As measured, ZrSiO4 (I41/amd) at ambient pressure has a volume of 10.93 Å³/atom (diffraction). When ZrSiO₄ in #47 (at 5 gigapascals) is calculated with DFT (PBEsol), the average volume per atom is 10.3 A^3/atom.